rock-salt LiCl
functional: HSE06
theoretical smallest direct gap: 7.737 eV
experiment: band gap 9.4 eV (NaCl structure)

Ti2HfSr3O9 (space group #123)
functional: HSEsol
theoretical smallest direct gap: 3.505 eV

InKLi2F6 (space group #225)
functional: PBE0@PBE
theoretical smallest direct gap: 7.466 eV

K2ClI (space group #38)
functional: HSE06@PBE
theoretical smallest direct gap: 4.932 eV

Ta2LiNaO6 (space group #155)
functional: r²SCAN
theoretical smallest direct gap: 3.548 eV

Ag2KPS4 (space group #121), biaxially strained by +3% in the (100) plane
functional: GW (G₀W₀@PBE)
theoretical smallest direct gap: 3.002 eV

hexagonal Y2O3 (space group #164)
functional: GW (G₀W₀@PBE)
theoretical smallest direct gap: 6.028 eV
experiment: Y2O3 (Ia-3): band gap 5.6 eV (approximate)

AlB5N6 (space group #8), biaxially strained by -3.6% in the (100) plane, cell otherwise fixed
functional: GFN1-xTB (tight binding)
theoretical smallest direct gap: 3.491 eV

SnPbSe2 (space group #166)
functional: PBEsol0
theoretical smallest direct gap: 0.804 eV

ZnMg2O3 (space group #139), biaxially strained by +1.6% in the (001) plane, cell otherwise fixed
functional: optB88-vdW
theoretical smallest direct gap: 3.043 eV

ZnCdSSe (space group #156), biaxially strained by -1% in the (0001) plane
functional: PBE+SOC
theoretical smallest direct gap: 0.983 eV
experiment: Cd0.5Zn0.5S0.5Se0.5 (wurtzite, P63mc): band gap 2.45 eV (film, 300 K, optical transmission)

Rb2TeBr6 (space group #225), lattice fixed to that of Rb2TeCl6
functional: PBE0@PBE
theoretical smallest direct gap: 3.404 eV

MoS2, nanosheet, strained +0.5% along both in-plane axes
functional: HSE06
theoretical smallest direct gap: 2.245 eV

BaSrZr2O6 (space group P4/mmm), at 6 GPa
functional: LDA
theoretical smallest direct gap: 3.426 eV

GaBAs2 (space group #160), biaxially strained by +3% in the (0001) plane
functional: PBE
remark: doubtful: the gap is so narrow that the bands may be crossed or inverted
theoretical smallest direct gap: 0.087 eV

SnBaF6 (space group #148)
functional: GW (G₀W₀@PBE)
theoretical smallest direct gap: 9.704 eV

BiCuSbCl (space group #156)
functional: HSE06
theoretical smallest direct gap: 1.432 eV

NaAgBr2 (space group #166)
functional: HSE06@PBE
theoretical smallest direct gap: 3.584 eV

BiSbSTe2, sheet
functional: PW91
theoretical smallest direct gap: 1.202 eV

SnZrO4 (space group #164), biaxially strained by -0.75% in the (0001) plane
functional: GW (G₀W₀@PBE)
theoretical smallest direct gap: 3.882 eV

PtHfSi (space group #216), at a pressure of 16 GPa
functional: LDA
theoretical smallest direct gap: 2.169 eV

Mg2AsBr (space group #160), at a pressure of 6 GPa
functional: vdW-DF-cx
theoretical smallest direct gap: 0.388 eV

GaAgCs2F6 (space group #225)
functional: HSE06
theoretical smallest direct gap: 4.729 eV

perovskite TaSrNO2, biaxially strained by +4.5% in the (100) plane, cell otherwise fixed
functional: PBE
theoretical smallest direct gap: 0.970 eV
experiment: unstrained TaSrNO2 (perovskite, I4/mcm): optical gap 2.1 eV (powder, from absorption onset wavelength, diffuse reflectance)

WMo3Se8 (space group P-6m2), +4.5% shear strain between [0001] and [11-20]
functional: PBE0
theoretical smallest direct gap: 2.567 eV

LaY2LuO6 (space group P3m1), +4.5% uniaxial strain along [0001], other dimensions held
functional: HSE06@PBE
theoretical smallest direct gap: 5.731 eV

SnPb2SeTe2 (space group #8), biaxially strained by -1.5% in the (100) plane
functional: RPBE
theoretical smallest direct gap: 0.357 eV

WMoO6 (space group P21/m), +3% biaxial strain in the (001) plane
functional: WC
theoretical smallest direct gap: 2.391 eV

Si11GeN16 (space group #1), uniaxial ε_[001] = +2%, ε_⊥ = 0
functional: PBEsol
theoretical smallest direct gap: 4.176 eV

Cd3SSeTe (space group #156)
functional: revPBE+D3
theoretical smallest direct gap: 0.224 eV

Ga2In4P3As3 (space group #8)
functional: PBE
remark: doubtful: the gap is so narrow that the bands may be crossed or inverted
theoretical smallest direct gap: 0.021 eV

TlI, nanosheet, strained +1.5% along both in-plane axes
functional: r²SCAN
theoretical smallest direct gap: 3.262 eV